Simulation summary

r2SCAN meta-GGA predicts that the Fe-Co-Pt-Ni compound FeCoPtNi (Pmmm) has a net magnetization of 1.5 μ_B/atom. As measured, Fe0.25Co0.25Ni0.25Pt0.25 (alloy, Fm-3m) has a saturation moment per atom of 1.464 μB (magnetization isotherm at 50 K).